DFT results

LiCuS (space group Cmme)
functional: HSE06
net moment: 0.00 μB per atom

CuSc$_3$SiS$_7$ (space group P6$_3$)
functional: r²SCAN, for one domain at 0 K
size of the longitudinal piezoelectric coefficient d along c: 16.0 pC/N

LiAsTe$_2$ (space group R-3m)
functional: an optimally tuned hybrid (PBE-based)
tuned share of exact exchange at short range: 18.2 %
spread of the Wannier function that it's tuned on: 4.78 Å²

Sr$_2$SnI$_6$ (space group R-3m)
functional: r²SCAN+rVV10
energy of formation: -1.46 eV per atom

Ba$_2$BiSb$_2$ (space group Immm)
functional: anisotropic Eliashberg theory in PBEsol
superconducting temperature by anisotropic Eliashberg theory: 7.0 K

NaCl-type DyAs
functional: r²SCAN
density: 8.07 g/cm³
energy above competing phases: -295 meV/atom
states at Fermi level: 0.08 per eV per atom

Ba3CuZnSb3 (space group Amm2)
functional: HSE06
calculated band gap: 0.00 eV

Hg2Sn3S8 (space group C2/m)
functional: r²SCAN+rVV10
net moment: 0.00 μB per atom

AuCl (space group Cmme)
functional: optB86b-vdW
density: 7.74 g/cm³
energy above competing phases: 28 meV/atom
experimental value: AuCl (I41/amd): density 7.8 g/cm³ (293 K, pycnometry)

AlS (space group P6$_3$/mmc)
functional: the learned potential PET-MAD, at its own relaxed structure and not DFT's
volume in a learned potential, at its own relaxed structure: 16.31 Å³ per atom
formation energy in a learned potential, at its own relaxed structures: -0.572 eV per atom
energy above rivals in a learned potential, at its own relaxed structures: 466 meV per atom

BeP$_2$O$_4$F$_4$ (space group C2/c)
functional: r²SCAN
energy of formation: -2.75 eV per atom

Hf3AlC2 MAX phase (space group P63/mmc)
functional: r²SCAN
calculated band gap: 0.00 eV

Zr$_3$Nb$_2$Si$_3$B (space group P6$_3$/mcm)
functional: r²SCAN
density: 6.28 g/cm³
energy above competing phases: 38 meV/atom
cohesive energy: 6.46 eV/atom
states at Fermi level: 0.29 per eV per atom

Lu$_2$AgAuO$_4$ (space group P2/m)
functional: r²SCAN
mean electron mass: 0.64 electron masses

Cs$_3$Ga$_8$Sn (space group I-4m2)
functional: anisotropic Eliashberg theory in PBEsol
superconducting temperature by anisotropic Eliashberg theory: 3.8 K

Ca$_2$P$_2$O$_7$ (space group C2/m)
functional: HSE06
calculated least direct gap: 7.40 eV
density: 2.92 g/cm³
experimental value: Ca2P2O7 (phase not stated): density 3.09 g/cm³ (288 to 298 K)

SnC$_2$O$_4$ (space group C2/c)
functional: r²SCAN+rVV10
energy of formation: -1.26 eV per atom

AgAl (space group P4/nmm)
functional: r²SCAN
volume: 16.5 Å³ per atom
experimental value: AgAl (R-3m): volume 17.18 Å³/atom (diffraction)

AuCu3-type YTl3 (space group Pm-3m)
functional: r²SCAN, Reuss's bound at 300 K
Reuss bulk modulus at 300 K by r2SCAN: 49.2 GPa

NaTlSe (space group Pnma)
functional: HSE06+D3
volume: 26.4 Å³ per atom

BaTaNbO6 (space group P2)
functional: r²SCAN
net moment: 0.00 μB per atom

RbNa$_2$BN$_2$ (space group I4/mmm)
functional: HSE06
calculated band gap: 3.19 eV

RbAg2CuTe2 (space group C2/m)
functional: HSE06
calculated band gap: 1.13 eV

Ca$_2$Mg$_3$Ag (space group P6$_3$/mmc)
functional: r²SCAN
calculated band gap: 0.00 eV

SrAgSb (space group P6$_3$/mmc)
functional: r²SCAN+rVV10
calculated least direct gap: 0.70 eV

KBSe$_2$ (space group C2/c)
functional: r²SCAN, of the electrons alone, at long wavelengths
birefringence: 0.292
refractive index: 2.039

BiW$_2$O$_6$ (space group P4/mmm)
functional: r²SCAN
energy of formation: -1.79 eV per atom

CaNiGeH (space group P4/nmm), wavelength: 633, thickness: 10
functional: GGA-PBEsol
least plasma energy over polarisations: 1.93 eV
reflectance at 633 nm: 50 %
plasmonic quality −ε1/ε2 at 633 nm: 0.24
lightness L*: 69
redness a*: 9
yellowness b*: 4

ZrBe (space group Cmcm)
functional: r²SCAN
energy of formation: -0.09 eV per atom

ScHO (space group F-43m)
functional: r²SCAN+rVV10
net moment: 0.00 μB per atom

Li$_7$B$_2$ (space group P-6m2)
functional: phonons alone in r²SCAN, at 300 K
mean free path of electrons at 300 K in r2SCAN: 10.1 nm

CsCl-type InTe
functional: r²SCAN
volume: 28.7 Å³ per atom
experimental value: InTe (Fm-3m): volume 29.22 Å³/atom (diffraction)